First-principles data

Q: What does PBEsol+D3(BJ) give for In2SeS (P-3m1) ((0001)-plane biaxial strain: +1%)?
A: The electron effective mass is 0.07 mₑ.

Q: What does r2SCAN give for LiAgCl2 (R-3m)?
A: The E_form is -1.34 eV/atom.

Q: What does LDA give for a sheet of HfZrS4?
A: The calculated lowest direct bandgap is 0.984 eV.

Q: What does PET-OMAD-S (machine-learned potential) give for ZnGaAlO4 (Imma) (+1% biaxial strain in the (001) plane, other dimensions held)?
A: The elastic strain energy is 2.511 meV atom⁻¹ and the average in-plane stress (tensile positive) is 3.985 GPa.

Q: What does LDA give for WMoSe2Te2 (P3m1) ((0001)-plane biaxial strain: -1.5%)?
A: The calculated band gap is 0.52 eV.

Q: What does PBEsol give for CeIr5 (P6/mmm) (at 15 GPa)?
A: The density of states N(E) averaged over approximately E_F ± 0.2 eV is 1.145 states/eV per atom.

Task: estimate the GFN1-xTB (tight binding) result for B2NAs (P-4m2) ((110)-plane biaxial strain: +1%) (remark: without LO-TO splitting).
Answer: highest Γ-point phonon frequency 840 cm-1

Q: What does PET-MAD-S 1.6 (machine-learned potential) give for CuGaF4 (Cmmm) (remark: doubtful: it includes the strain energy of another functional's geometry)?
A: The E_form is -2.24 eV/atom.

Task: estimate the LDA result for ZrTiN2I2 (Pmm2).
Answer: E_form -1.67 eV/atom

Task: estimate the PBEsol result for a sheet of WSSe (+1% biaxial strain in its plane).
Answer: nearest-neighbor distance averaged over all atoms 2.449 Å, distance between the outermost atomic planes 3.219 Å, shortest W nearest-neighbour distance 2.412 Å and longest W bond length in the first coordination shell 2.525 Å

Task: estimate the SevenNet-l3i5 (machine-learned potential) result for Ti4AlN5 (R-3m).
Answer: frequency of the lowest Γ-point optical mode (negative values denote imaginary frequencies) 116.7 cm-1

Q: What does WC give for Ge4SSe3 (Pm) (remark: doubtful)?
A: The hole effective mass m_h* harmonically averaged over directions is 0.611 mₑ.

Q: What does r2SCAN give for rubidium nickel chloride (P6_3/mmc) ((0001)-plane biaxial strain: -0.75%)?
A: The volume is 24.6 A^3/atom.
As measured, unstrained RbNiCl3 (P63/mmc) has a volume of 24.74 Å³/atom (diffraction).

Task: estimate the r²SCAN+D3(BJ) result for Ag2CuSn (I-4m2).
Answer: density of states N(E) averaged over approximately E_F ± 0.2 eV 0.247 states/eV per atom

Q: What does PBE give for ZnCdV2O7 (C2) (C2 order with 33% unlike pairs) (remark: doubtful)?
A: The volume is 13.9 A^3/atom.

Q: What does r2SCAN give for HfTi3O8 (Cmmm) (+3% biaxial strain in the (100) plane)?
A: The calculated lowest direct bandgap is 2.362 eV.

Task: estimate the PBEsol+D3(BJ) result for a two-dimensional crystal of boron nitride.
Answer: ionisation energy 5.89 eV

Task: estimate the PET-OMat-S (machine-learned potential) result for Fe3PdNi2 (C2/m) (+2% biaxial strain in the (001) plane).
Answer: volume 12.4 A^3/atom

Task: estimate the GFN1-xTB (tight binding) result for wurtzite InAs (P63mc).
Answer: bulk modulus B_0 53 GPa
In the lab, InAs (F-43m) shows a bulk modulus of 58 GPa.

Task: estimate the LDA result for MgHgZnTe3 (Imm2) (uniaxially strained by +2% along [010], zero transverse strain).
Answer: hole effective mass m_h* harmonically averaged over directions 0.141 mₑ

Q: What does AM05 give for LiInTe2 (R3m)?
A: The calculated band gap is 0.00 eV.
Experimentally, LiInTe2 (tetragonal, I-42d) has a band gap of 1.5 eV (direct).

Q: What does PBEsol give for InAl3Sb4 (Amm2) (in the GaAl3Sb4 lattice) (remark: without LO-TO splitting)?
A: The highest Γ-point phonon frequency is 339 cm-1.

Task: estimate the AM05 result for Ga2AlSb3 (Cm).
Answer: volume 29.4 A^3/atom

Task: estimate the PBE+D3 result for SnCdO2 (P4mm) (in the SnZnO2 lattice).
Answer: electron effective mass 0.36 mₑ